We ran PBEsol on La2Fe2O3S2 [I4/mmm] (+1.2% uniaxial strain along [110]) and found that its magnetization M is 0.8 μB/atom.
When Nb3VPt4Si4 [Pm] is calculated with r²SCAN, the magnetization M is 0.2 μB/atom.
We ran TASK on CrGaBr2F [P4/mmm] ((110)-layered antiferromagnetic order) and found that its magnetization M is 0.0 μB/atom.
When Li3CuCl6 [R3] is calculated with HSE06, the magnetization M is 0.2 μB/atom.
When MnFe2Al3 [P4/mmm] is calculated with HSE06 (remark: doubtful: it relaxed to a cell whose proportions differ from the given one's by over 8%), the magnetization M is 1.5 μB/atom.
We ran r²SCAN on VPdAu6 [C2/m] and found that its magnetization M is 0.4 μB/atom.
We ran rVV10 on NpSb [P4/mmm] and found that its magnetization M is 2.2 μB/atom.
When LaMn2Si2C [P4/mmm] (FM) is calculated with r²SCAN, the magnetization M is 0.8 μB/atom.
When MnCoB2 [Pmc21] (at 2 GPa) is calculated with PBEsol, the magnetization M is 0.5 μB/atom. When Co0.5Mn0.5B (alloy, Pnma) at ambient pressure is measured, the saturation moment per atom is 0.4245 μB (VSM).
We ran r²SCAN on CoNiAl [P3m1] and found that its magnetization M is 0.8 μB/atom.
When VSnS2Se2 [Pm] ((100) plane strained biaxially by +4.5%) is calculated with r2SCAN+rVV10, the magnetization M is 0.2 μB/atom.
We ran r²SCAN on Sc5Co4Pb [P4/mmm] and found that its magnetization M is 0.1 μB/atom.
We ran HSEsol on CdCr2VO6 [R3] (+1% axial strain in the [11-20] direction) and found that its magnetization M is 0.7 μB/atom.
When EuPtAl2 [Cmcm] is calculated with r²SCAN, the magnetization M is 1.8 μB/atom.
We ran LDA on Ni [Fm-3m] and found that its magnetization M is 0.6 μB/atom. When it is measured, the saturation moment per atom is 0.604 μB (fcc).
We ran PBEsol on Fe2Co3Cu3 [P-4m2] (+2% [110] uniaxial strain, lateral dimensions fixed) and found that its magnetization M is 1.3 μB/atom.